Simulation summary

- Pt4CuAl7 intermetallic (R3m, rhombohedral), neutral O interstitial defect, 48-site supercell, all Δμ = 0 relative to the elemental phases: SevenNet-0 (machine-learned potential) E_form -1.3 eV
- VCrPt6 (P4/mmm), Ag substituting for Pt (next to 8 Pt and 4 V), 1 in 24: PBEsol N(E) within ~0.4 eV of EF 0.955 states/eV per atom, DOS spin polarization near EF 59.11 %, M_tot per cell 15.82 Bohr magnetons, maximum local spin moment 2.979 Bohr magnetons
- double perovskite La2FeCoO6 (R-3, rhombohedral): PET-OMat-S+D3(BJ) (machine-learned potential) polycrystalline shear modulus in the Voigt-Reuss-Hill approximation 83.46 GPa, VRH Young's modulus 214.3 GPa, elastic stiffness constant C11 278.4 GPa, elastic stiffness constant C12 120.8 GPa, elastic stiffness constant C13 102.2 GPa, elastic stiffness constant C33 281.8 GPa
- YNiZn3 intermetallic (P2_1/m, monoclinic): PBEsol ΔHf -0.3 eV atom⁻¹
- Ga2TeS (P6_3mc, hexagonal): rVV10 hole effective mass (harmonic mean over directions) 0.371 m₀, polycrystalline shear modulus in the Voigt-Reuss-Hill approximation 15.34 GPa, VRH Young's modulus 39.31 GPa, elastic stiffness constant C11 76.26 GPa, elastic stiffness constant C12 21.54 GPa
- δ′-Ti2N, Al substitutional on Ti, 5% Al substitution: r²SCAN a-axis length 4.121 angstrom, unit-cell parameter c 8.814 angstrom, ⟨d⟩ from the doped site to its 3 NNs 2.018 angstrom, volume change per atom -0.794 %
- SrNiIn4 intermetallic (Cmcm, orthorhombic), (1 1 0) surface plane, 8.6 Å thin film: SOGGA work function Φ 3.4 eV
- rubidium silver selenide RbAgSe3 (C2/c, monoclinic), S substitutional on Se (4-fold site), site fraction 1/18: r²SCAN theoretical maximum gap around the Fermi energy 0.828 eV, theoretical highest occupied to lowest unoccupied eigenvalue gap 0.828 eV
- thallium nickel gallium fluoride TlNiGaF6 (P312, trigonal), neutral Li interstitial defect, 27-site supercell, all Δμ = 0 relative to the elemental phases: mBEEF (remark: doubtful: it includes the strain energy of another functional's geometry) E_form -1.1 eV
- indium gallium nitride InGaN2 (R3m, rhombohedral), C substitutional on N (next to 1 Ga and 3 In), site fraction 1/14: r²SCAN a-axis length 3.359 angstrom, unit-cell parameter c 16.70 angstrom, ⟨d⟩ from the doped site to its 4 NNs 2.085 angstrom, volume change per atom 0.662 %
- CoPt3 (Pm-3m): optB86b-vdW N(E) within ~0.2 eV of EF 1.450 states/eV per atom, avg. Fermi velocity vF 3.169 10⁵ m/s, DOS spin polarization near EF -40.68 %, maximum local spin moment 1.927 Bohr magnetons [measured: ordered moment 1.64 μB (for Co, polarized neutron diffraction)]
- Sn3Ge5Se2Te6 (Cm, monoclinic), neutral Se-on-Sn antisite defect (site 1 of 3), 48-site supercell, all Δμ = 0 relative to the elemental phases: rev-vdW-DF2 (remark: doubtful: it includes the strain energy of another functional's geometry) E_form 1.5 eV
- strontium lead selenide SrPb4Se5 (Immm, orthorhombic), (0 1 0) surface plane, 6.1 Å thin film: PBEsol electron affinity (EA) 3.1 eV
- Mn4Co3 intermetallic (R-3, rhombohedral), Mg substitutional on Mn (next to 6 Co and 2 Mn), site fraction 1/16: r²SCAN a-axis length 10.80 angstrom, unit-cell parameter c 4.990 angstrom, ⟨d⟩ from the doped site to its 8 NNs 2.537 angstrom, volume change per atom 0.391 %
- KNa2YBrCl5 (P1, triclinic): HSEsol theoretical band gap Eg 6.2 eV
- hafnium indium selenide HfInSe2 (R3m, rhombohedral): SevenNet-l3i5 (machine-learned potential) mean atomic volume 25 Å3/atom
- SrAl2Ge2O8 (P-3, trigonal): PBEsol ΔHf -2.5 eV atom⁻¹
- Rh3Pt intermetallic (P4/mmm, tetragonal): PBEsol N(E) within ~0.2 eV of EF 1.354 states/eV per atom, avg. Fermi velocity vF 4.039 10⁵ m/s
- tungsten molybdenum selenide WMo4Se10 (Cm, monoclinic): r²SCAN+D3(BJ) average spacing between adjacent layers 6.501 angstrom
- BaCa2Mg2Sn2 intermetallic (R-3m, rhombohedral): mTASK N(E) within ~0.4 eV of EF 0.113 states/eV per atom
- NaLi2LaBi2 (C2/m), neutral Li vacancy, 24-atom cell, from the pure elements: SevenNet-l3i5 (machine-learned potential) E_form 0.9 eV
- Ru6CuRhAl16 (C2/m): vdW-DF-C09 N(E) within ~0.4 eV of EF 0.257 states/eV per atom
- filled skutterudite ThRu4P12, neutral P vacancy, 34-site supercell, all Δμ = 0 relative to the elemental phases: HSE06 (remark: doubtful: it includes the strain energy of another functional's geometry) E_form 4.1 eV
- titanium tantalum niobium nitride TiTaNb2N4 (P4mm, tetragonal), (1 1 0) surface plane, 4.3 Å thin film: HSE06 theoretical band gap Eg 0.0 eV